Simulation summary

Ta₂Lu₄O₁₁ [Cm, no. 8] | DFT (PBE) | mass density: 9.75 g/cm3 | decomposition energy (negative if stable): 39 meV atom⁻¹ | cohesive energy: 7.23 eV atom⁻¹
Li2MnO2 [P-3m1] | r²SCAN+rVV10 | mass density: 3.72 g/cm3 | decomposition energy (negative if stable): 39 meV atom⁻¹ | cohesive energy: 4.44 eV atom⁻¹
BaN₂ [C2/c, no. 15] | DFT (r2SCAN) | cell volume per atom: 18.5 Å³ per atom; vs experiment: volume = 18.39 Å³/atom (295 K, diffraction)
TaFrCl₆ [F-43m, no. 216] | HSEsol | cell volume per atom: 35.6 Å³ per atom
MgSrH₄ [Cmc2₁, no. 36] | r²SCANh | calculated direct band gap: 4.35 eV | mass density: 2.59 g/cm3 | decomposition energy (negative if stable): -6 meV atom⁻¹
K2HfS3 [C2/m] | DFT (r2SCAN) | mass density: 3.89 g/cm3 | decomposition energy (negative if stable): -24 meV atom⁻¹ | cohesive energy: 4.54 eV atom⁻¹
CuNaO [I4/mmm, no. 139] | DFT (PBE) | cell volume per atom: 15.6 Å³ per atom; vs experiment: volume = 15.27 Å³/atom (diffraction)
Co₅Ca [P6/mmm, no. 191] | DFT (PBE) | cell volume per atom: 14.0 Å³ per atom